alpha-tungsten monoboride (space group I4_1/amd) by DFT-PBE => computed band gap 0.00 eV; vs experiment: band gap = 0 eV (a metal, no gap)
TaVO5 (space group Pnma), substitutional zirconium impurity at the tantalum site (Zr(Ta)), 1/4 substitution by SCAN => maximum local spin moment 0.244 μB
LaAlO3 (space group Imma) by DFT (r2SCAN) => lattice parameter a 5.355 angstrom, b lattice parameter 7.565 angstrom, cell length c 5.370 angstrom
Ni3IrSi4 (space group Pm), neutral silicon-on-nickel antisite defect (SiNi) (site 1 of 3), pure-element reservoirs, 32-atom supercell by DFT-PBEsol => defect formation enthalpy ΔH_f 2.18 eV
GeSiCSn (space group P3m1) by DFT-PBE => atomic volume 19.2 Å^3/atom
α-KH2N by DFT-PBEsol (remark: doubtful) => hole effective mass (harmonic mean over directions) 1.325 m_0
TiNb2TaC4 (space group P2/m), neutral vacancy on the tantalum sublattice (VTa), simulation box of 32 atoms by DFT-PBE => density of states within about 0.4 eV of the Fermi energy 0.293 states/eV per atom
Hf3S5Se, substitutional arsenic impurity at the sulfur site (AsS) (site 1 of 2) in a sheet, 20% As doping by hybrid DFT (HSE06) (remark: doubtful) => total magnetic moment per cell 0.111 μB, maximum local spin moment 0.029 μB
Cu2TlTe2 (space group I4/mmm) by DFT (r2SCAN) => atomic volume 25.0 Å^3/atom
α-gallium, (010) surface plane, 7.7 Å thick by PBE+D3(BJ) => WF 4.26 eV; vs experiment: Ga (α-Ga, Cmce): work function = 4.35 eV
Fe4Co (space group R-3m), (0001) surface, 4.1 Å film by MEAM (force field) => γ_surf 2.81 J m-2
β-gallium nitride by DFT (LDA) => computed band gap 1.72 eV; vs experiment: band gap = 3.3 eV (zincblende, 0 K, direct)
CoPtNi6Si8 (space group Pm) by GFN1-xTB (tight binding) (remark: doubtful: it relaxed to a cell whose proportions differ from the given one's by over 8%) => Hill-averaged shear modulus G_H 35.60 GPa, E_Hill 96.17 GPa, max. Γ phonon freq. (computed cell) 346.6 cm⁻¹, Poisson's ratio from the Hill-averaged bulk and shear moduli 0.351, polycrystalline longitudinal elastic wave velocity v_l 5.000 km s⁻¹, transverse sound velocity v_t of the polycrystalline aggregate 2.397 km s⁻¹
Li4SO (space group P4/mmm) by DFT-PBEsol => orientationally averaged electronic relative permittivity ε_r,∞ 3.651
Al2O3 (space group R-3), (11-20) surface, 4.8 Å film by DFT (LDA) => ionisation energy 7.29 eV
In2Al2AsSb3 (space group Pmm2), substitutional magnesium impurity at the indium site (MgIn) (next to 2 As and 2 Sb), 1/8 substitution by DFT (LDA) (remark: doubtful: it includes the strain energy of another functional's geometry) => ΔE_sub 0.04 eV